When monoclinic Al2GaInN8Sc4 [P2/m] is calculated with PET-OMAD-S (machine-learned potential) (remark: doubtful: the cell and its end members may not have kept one structure), the alloy formation enthalpy from the P2/m parent compounds Sc4InAl3N8 and Sc4InGa3N8 is 0.723 meV/atom. When lacunar spinel GaNb4Se8 is calculated with r2SCAN, the unit-cell parameter a is 10.48 Å. In experiments on it, a = 10.414 Å (lacunar spinel, high-temperature cubic, single crystal, 70 K, single-crystal synchrotron XRD). When a neutral C vacancy (4-fold site) in SnSi2C3 [Imm2] (30-atom cell) is calculated with PBE, the greatest distance moved by any host atom is 0.215 Å. We ran PBEsol on the (1 0 0) surface of orthorhombic SiO2 (silica) [Pna2_1] (10.2 Å thin film) and found that its mean distance to the closest neighbouring atom is 1.582 Å, its film thickness t from the outermost nuclear positions is 9.008 Å and its minimum atomic pair distance r_min is 1.528 Å. When the (0 0 1) surface of clinopyroxene magnesium metagermanate (5.1 Å thin film) is calculated with PBEsol, the specific surface energy is 1.17 J/m2. We ran MACE-MPA-0 (machine-learned potential) on a neutral Zn vacancy (site 1 of 3) in monoclinic ordered Mg0.25Zn0.75O [Pm] (32-atom cell, μ_i = μ_i(pure element)) and found that its formation enthalpy is 4.29 eV. When neutral antisite Zn on the Mg sublattice (site 1 of 2) in monoclinic ordered Mg0.4Zn0.6S [Cm] (30-atom supercell) is calculated with TPSS, the computed largest E_g near the Fermi energy is 2.435 eV and the computed gap between the highest occupied and lowest unoccupied levels is 2.435 eV. When neutral antisite Zn on the Cu sublattice in tetragonal CuS2Zn [P-4m2] (32-atom supercell) is calculated with r2SCAN, the mean radial shift ⟨Δr⟩ of the defect's first neighbours (negative if inward) is 0.053 Å and the greatest distance moved by any host atom is 0.054 Å. We ran PBEsol on the (11-20) surface of trigonal AlAsGaN [P3m1] (5.3 Å thin film) and found that its specific surface energy is 0.46 J/m2. When monoclinic HfS8Sn2Zr [C2/m] is calculated with HSE06 (remark: doubtful: it includes the strain energy of another functional's geometry), the alloy formation enthalpy from the Imma parent compounds ZrSnS4 and HfSnS4 is 0.107 meV/atom. When the (1 1 0) surface of cubic lanthanum dihydride (7.9 Å thin film) is calculated with r2SCAN, the work function is 1.62 eV. We ran PET-OMat-S (machine-learned potential) on the (1 1 0) surface of tetragonal CoNiPt [I4mm] (7.4 Å thin film) and found that its specific surface energy is 2.18 J/m2.